B<sub>2</sub>NAs [Pmn2<sub>1</sub>]; GFN1-xTB (tight binding); volume 9.5 Å³/atom
PtCu2Al [P4/mmm]; r²SCAN; volume 13.0 Å³/atom
1T-SnSe2 [P-3m1], -1% uniaxial strain along [0001]; rev-vdW-DF2; volume 26.1 Å³/atom; vs measured: unstrained SnSe2 (P-3m1): volume = 25.74 Å³/atom (diffraction)
Be2Zn3CdSe2Te4 [C2], +1% uniaxial strain along [100]; HSE; volume 25.7 Å³/atom
SrCaZn [P4/nmm]; GGA-PBEsol; volume 33.2 Å³/atom
Mo<sub>2</sub>Ru<sub>4</sub>AgAl [R-3m]; HSE; volume 14.2 Å³/atom
Na<sub>2</sub>TeF<sub>6</sub> [P-31m]; HSE; volume 14.8 Å³/atom
ordered In<sub>0.5</sub>Al<sub>0.5</sub>S [P-1]; GGA-PBEsol; volume 23.3 Å³/atom
AcCuOTe [P4/nmm], +2% biaxial strain in the (001) plane; r²SCAN+D4; volume 21.8 Å³/atom
PtPdNi<sub>4</sub> [F-43m]; MACE-MPA-0 (machine-learned potential); volume 12.6 Å³/atom
ordered Cd<sub>0.25</sub>Hg<sub>0.75</sub>S [R3m], at 0.5 GPa; HSE; volume 25.6 Å³/atom
full-Heusler Co<sub>2</sub>FeSi; MACE-MPA-0 (machine-learned potential); volume 11.1 Å³/atom
NaSr<sub>2</sub>LaSe<sub>4</sub> [P2/m], -1% biaxial strain in the (001) plane; MS1; volume 29.5 Å³/atom
Mg<sub>3</sub>Zn<sub>4</sub>Se<sub>7</sub> [R3]; GAM; volume 26.0 Å³/atom
Cs2AgRhF6 [Fm-3m]; r²SCAN; volume 17.3 Å³/atom
BaPtGa<sub>3</sub> [I4mm]; SevenNet-l3i5 (machine-learned potential); volume 22.8 Å³/atom
TiMoCN [I-4m2]; vdW-DF3-opt1; volume 9.9 Å³/atom
BeZn<sub>3</sub>Se<sub>2</sub>STe [Cm]; r²SCAN; volume 21.8 Å³/atom
Ta2VSi2C5 [P3m1]; OFR2; volume 12.0 Å³/atom
PbB<sub>2</sub>SnO<sub>6</sub> [R-3], +2% uniaxial strain along [0001]; LAK; volume 12.5 Å³/atom
NbSi<sub>2</sub>C<sub>3</sub> [P6<sub>3</sub>mc]; MACE-MPA-0 (machine-learned potential); volume 11.8 Å³/atom
InBNP [R3m], at 15 GPa; r²SCAN; volume 12.7 Å³/atom
LaTeO<sub>3</sub>F [P-1], -0.5% uniaxial strain along [100]; PET-OMat-S (machine-learned potential); volume 20.4 Å³/atom
AlGaSnI<sub>6</sub> [R3]; SCAN+rVV10; volume 40.6 Å³/atom
YFe<sub>2</sub>GeSi [I4mm], +0.75% biaxial strain in the (001) plane; GGA-PBEsol; volume 15.0 Å³/atom
PbCdSSe [R3m]; GGA-PBEsol; volume 23.8 Å³/atom
Cu<sub>2</sub>CdHfSe<sub>2</sub>Te<sub>2</sub> [Fmm2], -0.5% biaxial strain in the (001) plane; GGA-PBEsol; volume 26.1 Å³/atom
ScInN [R-3m]; GGA-PBEsol; volume 18.8 Å³/atom
Ba<sub>2</sub>CaAu [P4/mmm]; r²SCAN; volume 42.7 Å³/atom
CuAgCdGeTe<sub>4</sub> [I-4]; r²SCAN-L; volume 30.8 Å³/atom
CaCu<sub>4</sub>P<sub>2</sub> [R-3m]; GGA-PBEsol; volume 14.3 Å³/atom
ordered Sn<sub>0.25</sub>Ge<sub>0.75</sub>S<sub>0.5</sub>Se<sub>0.5</sub> [R3m], at 1.5 GPa; HSE; volume 22.4 Å³/atom